Simulation summary

Crystal  System  Functional  Remark  Highest zone-center phonon frequency [cm-1]  measured
cubic perovskite barium titanate  +1% uniaxial deformation along [110]  rigid-ion Morse (force field)  without LO-TO splitting  643  unstrained BaTiO3 (tetragonal perovskite, P4mm): highest zone-centre phonon = 520 cm⁻¹ (powder, 300 K, Raman spectroscopy)
gray antimony (Sb)  +1.2% (0001) biaxial strain  PET-OMat-S (machine-learned potential)  without LO-TO splitting  147  Sb (R-3m): highest zone-centre phonon = 150 cm⁻¹ (at room temperature, by Raman spectroscopy, on crystalline antimony of 99.999% purity)